cubic Cs₂TlVF₆ (Fm3̄m)
functional: r2SCAN+U
volume per atom: 19.7 Å3/atom
observed: volume = 19.68 Å³/atom (diffraction)

hexagonal BaPd₃Pb₂ (P6/mmm)
functional: r²SCAN
formation energy per atom: -0.46 eV per atom

monoclinic MnCr₂O₆ (C2/m)
functional: r²SCAN
maximum local magnetic moment: 2.47 Bohr magnetons
μ_0M: 0.00 T
min(E_non-FM) − E_FM: -8.2 meV per magnetic atom

monoclinic Na₃MnI₂Cl₃ (P2/m)
functional: r2SCAN+U
theoretical density: 3.25 g/cc
E_hull (compound itself excluded from the hull): 44 meV/atom

trigonal As₂Te (P3̄m1)
functional: r2SCAN+rVV10
volume per atom: 24.9 Å3/atom

orthorhombic HgNpO₄ (Cmmm)
functional: r²SCAN
maximum local magnetic moment: 0.84 Bohr magnetons
μ_0M: 0.00 T
min(E_non-FM) − E_FM: -3 meV per magnetic atom

fluorite cadmium difluoride (Fm3̄m)
functional: PBE
theoretical density: 6.07 g/cc
E_hull (compound itself excluded from the hull): -1133 meV/atom
cohesive energy: 3.20 eV per atom
observed: density = 6.33 g/cm³ (298 K), cohesive energy = 3.32 eV per atom (heats of formation)

orthorhombic chromic anhydride (Pnma)
functional: r2SCAN+rVV10
formation energy per atom: -1.62 eV per atom
observed: CrO3 (orthorhombic, Ama2): formation enthalpy = -589.5 kJ/mol, or -1.527 eV/atom (298 K)